crystal, space group, method, bulk modulus [GPa], modulus of rigidity (G) [GPa], elastic modulus [GPa], measured
CaMnSi2O6, C2/c, DFT-r2SCAN, 108, 58, 147, "bulk modulus 97.3 GPa (single crystal, high-pressure single-crystal X-ray diffraction)"